Simulation summary

PBE+U run on BaFe2C2O7 (Cmcm) finished: volume = 14.4 Å³/atom
optB86b-vdW run on Ag finished: bulk modulus = 108 GPa; vs expt.: bulk modulus = 100.7 GPa (298 K, isothermal)
DFT (r2SCAN) run on ordered Sc0.6Ga0.2Al0.2N (I4mm), +0.75% biaxial strain in the (001) plane finished: volume = 10.7 Å³/atom
DFT (r2SCAN) run on rock-salt GaN (Fm-3m) finished: volume = 9.5 Å³/atom; vs expt.: GaN (P63mc): volume = 11.52 Å³/atom (diffraction)
PBE+D3(BJ) run on HfPt3Se8 (hafnium platinum selenide) (C2/m) finished: formation energy = -0.53 eV/atom
optB88-vdW run on HfSnS4 (hafnium tin sulfide) (P2/m) finished: volume = 23.1 Å³/atom
PBE+D3(BJ) run on In2S3 (indium sulfide) (R-3m), +0.75% biaxial strain in the (0001) plane (remark: without LO-TO splitting) finished: highest zone-center phonon frequency = 283 cm-1; vs expt.: unstrained In2S3 (tetragonal defect spinel, I41/amd): highest zone-centre phonon = 367 cm⁻¹ (Raman scattering)
DFT (r2SCAN) run on Mn-Fe-Pt-Ni compound MnFe2PtNi8 (Pmm2) finished: density of states within about 0.4 eV of the Fermi level = 0.524 states/eV per atom, spin polarisation near the Fermi level = -40.73 %, largest spin moment on one atom = 3.601 μB
DFT-PBE run on Ga2Al2NP3 (Pm) (remark: doubtful) finished: hole mass (harmonic mean over directions) = 0.396 m_e
PET-OMat-S (machine-learned potential) run on NaNiO2 (sodium nickel oxide) (P-1) finished: volume = 10.2 Å³/atom; vs expt.: NaNiO2 (C2/m): volume = 9.98 Å³/atom (diffraction)
DFT (r2SCAN) run on MnIn2O4 (Fd-3m), +1.5% biaxial strain in the (001) plane finished: net magnetic moment = 0.00 μB/atom
PBEsol0 run on ScGe2SbTe5 (P3m1), +1% biaxial strain in the (0001) plane finished: computed band gap = 1.24 eV